Calculated properties

r2SCAN meta-GGA gives Ca5Ni17Ge8 [No. 38] an average energy of a set of vacancies of 1.01 eV. r2SCAN meta-GGA gives CoBe3 [No. 139] a volume per atom of 8.3 Å³ per atom. r2SCAN+rVV10 gives CaAlO(BO3) [No. 37] a volume per atom of 12.8 Å³ per atom. When CaAlO(BO3) (Ccc2) is measured, the volume is 12.89 Å³/atom (diffraction). r2SCAN+rVV10 predicts that manganese thiochromite [No. 12] has a computed VBM–CBM gap of 0.93 eV.